Simulation summary

At the DFT (PBEsol) level, Cd3SeTe2 [Cm, No. 8] (uniaxial strain ε = +0.5% along [001]) (remark: doubtful: the differences between the cells may be largely numerical noise or rounding) shows a mean electron mass of 0.05 electron masses.
At the DFT-LDA level, Sn2GeSi2 [Imm2, No. 44] shows a density of states within about 0.2 eV of the Fermi level of 0.081 states/eV per atom.
At the HSE06 hybrid DFT level, RuKO4 [I41/a, No. 88] shows a largest spin moment on one atom of 0.535 μB. In experiments on it, the ordered moment is 0.57 μB (for Ru, 3.5 K, neutron powder diffraction).
According to DFT (PBEsol), Ga3In4As7 [R3m, No. 160] has a bulk modulus of 60 GPa.
According to CHGNet 0.3.0+D3(BJ) (machine-learned potential), 19H-SiC [P3m1, No. 156] (biaxially strained by +2.25% in the (11-20) plane) has an energy relative to the unstrained cell of 9.816 meV/atom and a mean in-plane stress, positive in tension of 6.994 GPa.
At the DFT (PBE) level, Nb2Ta3Hf2C7 [I4mm, No. 107] (biaxially strained by +2% in the (001) plane) shows a density of states within about 0.4 eV of the Fermi level of 0.308 states/eV per atom.
At the HSEsol level, LiHgPO4 [Pnma] shows a theoretical smallest direct gap of 3.175 eV.
At the DFT (PBEsol) level, RuAg3Co2 [P2/m, No. 10] shows a mean distance from the Ru site to its 12 nearest neighbours of 2.680 Å.